r2SCAN meta-GGA run on CuNiW2 [P1] (remark: the magnetic order is undecided) finished: largest atomic moment = 0.55 μB, magnetisation = 0.03 T, size of the spin polarisation at Fermi level = 8 %, lead of parallel spins over the best other order = 0.0 meV per magnetic atom
DFT (PBEsol) run on Nb4VN6 [P-6c2] finished: largest atomic moment = 0.71 μB, magnetisation = 0.09 T, size of the spin polarisation at Fermi level = 71 %, lead of parallel spins over the best other order = 10 meV per magnetic atom
r2SCAN meta-GGA run on perovskite ScGdO3 finished: largest atomic moment = 6.85 μB, magnetisation = 0.00 T, lead of parallel spins over the best other order = -2 meV per magnetic atom
r²SCAN+rVV10 run on MgNi4S5 [I-4] finished: largest atomic moment = 1.06 μB, magnetisation = 0.00 T, lead of parallel spins over the best other order = -47 meV per magnetic atom
r2SCAN meta-GGA run on Ir2CaO5 [P2_1/m] (remark: the magnetic order is undecided) finished: largest atomic moment = 0.29 μB, magnetisation = 0.00 T, size of the spin polarisation at Fermi level = 0.00 %, lead of parallel spins over the best other order = -3 meV per magnetic atom
r²SCAN+U run on Ni2Y2O5 [P-1] finished: largest atomic moment = 1.66 μB, magnetisation = 0.00 T, lead of parallel spins over the best other order = -82 meV per magnetic atom
r²SCAN+rVV10 run on AuMnSb [F-43m] finished: largest atomic moment = 4.33 μB, magnetisation = 0.00 T, size of the spin polarisation at Fermi level = 0.00 %, lead of parallel spins over the best other order = -41.2 meV per magnetic atom; vs observed: ordered moment 4.2 μB (for Mn)
r2SCAN meta-GGA run on RuSr3IO9 [R-3] (remark: the magnetic order is undecided) finished: largest atomic moment = 1.39 μB, magnetisation = 0.00 T